First-principles data

Formula & Symmetry & System & Theory & Remark & Result & measured \\
\hline
Co & - & (111) film, about 8 Å thick & DFT (LDA) & - & workfunction 5.34 eV & - \\
ScIn4AlN6 & Pm & - & DFT-PBEsol & - & atomic volume 11.7 A^3/atom & - \\
(11-20)-oriented α-thallium metal surface & - & 5.2 Å thick & DFT-PBEsol & doubtful & near-Fermi-level density of states (DOS, window half-width ≈ 0.2 eV) 0.717 states/eV per atom & - \\
costibite (cobalt antimony sulfide) & - & manganese at the cobalt position (Mn_{Co}), 1 out of 8 & revPBE & - & near-Fermi-level density of states (DOS, window half-width ≈ 0.4 eV) 0.308 states/eV per atom; spin polarisation near the Fermi level -20.51 %; net spin magnetic moment per cell 1.35 μB; highest spin magnetic moment among all atomic sites 1.544 μB & - \\
(110)-oriented ordered Ba0.5Sr0.5O surface & P4/mmm, tetragonal & 10.7 Å thick & MACE-MPA-0 (machine-learned potential) & - & surface energy σ 0.33 J/m^2 & - \\
GaAlN2 & R-3m & (11-20) surface, 7.4 Å film & DFT (LDA) & - & workfunction 4.88 eV & - \\
Ta2WNb3C3N3 & P31m, trigonal & - & DFT-PBEsol & - & near-Fermi-level density of states (DOS, window half-width ≈ 0.4 eV) 0.355 states/eV per atom & - \\
L12 MnNi3 & Pm-3m & (111) surface, 6.1 Å film & DFT-PBE & - & magnetic moment 1.32 Bohr magnetons per atom & - \\
(001)-oriented FeAs4 surface & C2/c, monoclinic & 20.7 Å thick & DFT (r2SCAN) & doubtful & theoretical energy band gap 0.00 eV & - \\
ordered Sn0.5Si0.5O2 & P2, monoclinic & - & DFT-PBE & - & cell parameter a 5.848 Å; b-axis length 5.133 Å; unit-cell parameter c 9.478 Å; lattice parameter β (conventional cell) 91.55 ° & - \\
alpha-GeSe & Pnma & sheet, 3 layers & DFT (LDA) & - & ionization energy 4.76 eV & GeSe (orthorhombic (GeS-type, Pnma)): ionisation energy = 5.47 eV (photoemission) \\
ordered Sc0.125Ga0.125Al0.75N & P1, triclinic & - & DFT (LDA) & - & atomic volume 10.8 A^3/atom & - \\
willemite-II Si3N4 & I-43d & Se substituting for N, 1 in 16 & PBEsol+D3(BJ) & - & theoretical largest energy gap near the Fermi level 2.079 eV; theoretical gap between the highest occupied and lowest unoccupied levels 0.000 eV & undoped Si3N4 (amorphous): band gap = 5.0 eV (stoichiometric) \\
VCo2NiSi2 & P21/m & (010) surface, 3.5 Å film & DFT-PBE & - & near-Fermi-level density of states (DOS, window half-width ≈ 0.2 eV) 0.884 states/eV per atom & - \\
RbLiS & P4/nmm & Cl substituting for S, 1 in 8 & PET-OMat-S (machine-learned potential) & - & substitution energy E_sub -0.51 eV & - \\
(100)-oriented body-centered tetragonal zinc(II) oxide surface & - & 11.0 Å thick & PBEsol+D3(BJ) & - & surface energy σ 1.18 J/m^2 & - \\
(11-20)-oriented ordered In0.5Ga0.5P surface & P3m1, trigonal & 4.0 Å thick & DFT-PBEsol & - & average nearest-neighbour interatomic distance 2.340 Å; slab thickness between the outermost nuclei 2.629 Å; min. internuclear distance 2.290 Å & - \\
ordered Sn0.0625Ge0.9375 & Cm, monoclinic & - & GFN1-xTB (tight binding) & - & near-Fermi-level density of states (DOS, window half-width ≈ 0.4 eV) 0.094 states/eV per atom & - \\
ordered Na3OBr0.5Cl0.5 & Fm-3m, cubic & - & HSE06@PBE & - & theoretical energy band gap 3.58 eV & - \\
(11-20)-oriented nickel trialuminide surface & R-3m, rhombohedral & 5.6 Å thick & DFT-PBEsol & - & near-Fermi-level density of states (DOS, window half-width ≈ 0.2 eV) 0.466 states/eV per atom & - \\
TiSnS4 & P2/m, monoclinic & niobium at the titanium position (Nb_{Ti}), 1 out of 4 & PBE+D3(BJ) & - & cell parameter a 5.625 Å; b-axis length 3.508 Å; unit-cell parameter c 6.291 Å; average of the 6 shortest interatomic distances from the doping site 2.470 Å; ΔV_atom/V_atom 1.345 % & - \\
GeSi2 & Imma & (010) surface, 17.5 Å film, hydrogen-capped & DFT-PBEsol & - & electron affinity 3.77 eV & - \\
SnGeBi4Se8 & - & Pb substituting for Bi (site 3 of 4) in a sheet, 25% Pb & DFT-PBEsol & doubtful & workfunction 5.42 eV & - \\
ZrFePdSi2 & I-4m2 & (100) surface, 5.8 Å film & DFT-PBE & doubtful & near-Fermi-level density of states (DOS, window half-width ≈ 0.2 eV) 0.909 states/eV per atom & - \\